Simulation summary

LiAgIn2S4 (space group I-4), on the lattice of LiAgIn2Se4 by PBE0@PBE → calculated bandgap 2.73 eV
HfTaZr$_2$Si$_4$ (space group Pmmm) by PBEsol → calculated bandgap 0.00 eV
Ba$_2$ScTaO$_6$ (space group P4/mmm) by PBE0 → calculated bandgap 3.03 eV [expt.: Ba2ScTaO6 (Fm-3m): band gap = 4.66 eV (powder, diffuse reflectance)]
ScNbVMo (space group Pm), [100] axis strained by +2.25%, remaining dimensions unchanged by PW91 → calculated bandgap 0.00 eV
CsRbAl2Cl6 (space group F-43m) by HSE06@PBE → calculated bandgap 2.86 eV
rock-salt MgS (space group Fm-3m), -0.5% uniaxial strain along [001] by PBEsol → calculated bandgap 2.71 eV
Ge2ZrTiO6 (space group Pmm2) by HSE06 → calculated bandgap 2.48 eV
TiO$_2$-II, -1.5% equibiaxial strain in (001) by HSEsol → calculated bandgap 4.03 eV [expt.: TiO2 (Pbcn): band gap = 3.18 eV (powder, nanostructure, valence-loss EELS and UV-VIS diffuse reflectance)]
Li$_2$TaNbO$_6$ (space group R-3), -1% strain applied along the [11-20] axis by HSE06@PBE → calculated bandgap 4.83 eV
InS (space group P63/mmc) by r²SCAN+D3(BJ)-ATM → calculated bandgap 1.28 eV [expt.: InS (orthorhombic, Pnnm): band gap = 2.07 eV (4.2 K)]
Ru$_3$Ni (space group Pmmm), 2.5 GPa by PW91 → calculated bandgap 0.00 eV
TiSn$_3$S$_8$ (space group R-3m) by HSE06 → calculated bandgap 1.29 eV
ordered CrS$_{0.5}$Se$_{0.5}$ (space group P4mm) by LDA → calculated bandgap 0.00 eV
PbCdS$_2$ (space group P4/mmm) by LDA (VWN) → calculated bandgap 0.00 eV
Li$_2$SnN$_2$ (space group P-3m1), under +3.38% shear between [0001] and [1-100] by GW (G₀W₀@PBEsol) → calculated bandgap 2.95 eV
AlCl3 (space group C2/m), +1% uniaxial strain along [010] by GW (G₀W₀@PBE) → calculated bandgap 7.86 eV